tetragonal TiCa₂SiO₆ (P4/mmm) | rigid-ion Morse (force field) | V/N: 10.5 Å3/atom; vs measured: TiCa2SiO6 (Fm-3m): volume = 10.17 Å³/atom (diffraction)
GeF2 (Pnma) | PBE0@PBE | computed band-gap energy: 6.00 eV
orthorhombic Ni₂LuLaO₆ (Imm2), FM state | PBEsol | V/N: 10.6 Å3/atom
cubic HgCo₂Ti (Fm-3m) | PBE | B_0: 170 GPa
trigonal Ga₃Ni₂Co₄Fe₃ (P-3m1) | PET-OMat-S (machine-learned potential) | min. optical phonon freq. at Γ (imag. as negative): 76.71 cm-1
monoclinic Pb₂Ge₂S₃Se₃ (C2/m) | SCAN | computed band-gap energy: 0.00 eV
Ba3Ti2O7 (Fmm2) | HSE06 | computed band-gap energy: 3.59 eV
orthorhombic VAlLiP₃ (Ama2) | PET-MAD-S 1.6 (machine-learned potential) (remark: doubtful: it relaxed to a cell whose proportions differ from the given one's by over 8%) | V/N: 18.7 Å3/atom
trigonal Mg₂SiO₄ (dimagnesium silicate) (P-3m1) | r2SCAN | min. optical phonon freq. at Γ (imag. as negative): 153.8 cm-1
AlB2-type MgB2 (P6/mmm) | MS2 | V/N: 9.5 Å3/atom; vs measured: volume = 9.68 Å³/atom (diffraction)
orthorhombic Nb₂Mn₂BaO₉ (Cmc2₁) | r2SCAN | computed band gap on the k-point mesh, which may exceed the true gap (0 if below 0.1 eV): 0.00 eV
rhombohedral Zn₄MgS₅ (R3m), (0001) plane strained biaxially by +1.5% | PBE | lattice constant a: 3.940 Å | lattice parameter c: 47.27 Å | D_calc: 3.498 g/cm^3 | average nearest-neighbor distance ⟨d_NN⟩: 2.373 Å | shortest Mg–neighbor distance in the first coordination shell: 2.428 Å | first-shell Mg bond distance (max.): 2.470 Å